| Crystal | Space group | System | Functional | Remark | Result | experiment |
|---|---|---|---|---|---|---|
| thortveitite-type Mg$_{2}$As$_{2}$O$_{7}$ | - | - | r2SCAN | doubtful: it includes the strain energy of another functional's geometry | E$_{f}$ -2.1 eV per atom | - |
| LaYO$_{3}$ | P3m1 | - | HSE06@PBE | doubtful | theoretical widest gap in the density of states around E$_{F}$ 5.578 eV; theoretical gap between the highest occupied and lowest unoccupied levels 5.578 eV | - |
| ordered NiGaS$_{2}$Br$_{1.5}$Cl$_{0.5}$ | - | ultrathin sheet | LDA | doubtful: it includes the strain energy of another functional's geometry | alloy formation energy referenced to the corresponding NiGaS$_{2}$Br$_{2}$ and NiGaS$_{2}$Cl$_{2}$ sheets 3.610 meV atom⁻¹ | - |
| Sn2SSe3 | P2/m | P substituting for S, 1 in 4 | r2SCAN+D3(BJ) | - | total spin magnetic moment of the cell 1.001 μB; maximum atom-resolved spin moment 0.291 μB | - |
| fcc Ir | Fm-3m | (110) surface, 8.1 Å film | r2SCAN+rVV10 | - | electronic density of states near the Fermi level (within about 0.2 eV) 1.151 states/eV per atom | - |
| In$_{2}$GaAsSb$_{2}$ (11-20) surface | P3m1 | film thickness 8.8 Å | r2SCAN | - | E$_{surf}$ 0.5 J/m^2 | - |
| ordered ZnS$_{0.5}$Se$_{0.5}$ | P-4m2 | - | PET-OMat-S+D3(BJ) (machine-learned potential) | - | cell volume per atom 21 Å³/atom | - |
| Pb$_{6}$S$_{5}$Se | P-3m1 | - | LDA | - | theoretical widest gap in the density of states around E$_{F}$ 0.300 eV; theoretical gap between the highest occupied and lowest unoccupied levels 0.300 eV | - |
| CsTlClI (110) surface | P4mm | film thickness 14.1 Å | PBEsol | - | electron affinity (EA) 1.9 eV | - |
| chalcopyrite-type CuPN$_{2}$ (110) surface | - | film thickness 7.7 Å | LDA | - | IP 6.0 eV | - |
| Y$_{3}$Sc$_{2}$Al$_{2}$N$_{7}$ | R3m | C$_\text{N}$ defect (site 2 of 7), sublattice concentration 1/21 | r2SCAN | - | length of lattice vector a 3.250 Å; lattice constant c 54.91 Å; average bond length at the dopant site (6 nearest neighbors) 2.259 Å; relative change in volume per atom 0.623 % | - |
| B1 SrTe | - | - | HSE06+D3(BJ) | - | theoretical energy gap 2.5 eV | smallest direct gap 3.6 eV (optical spectroscopy) |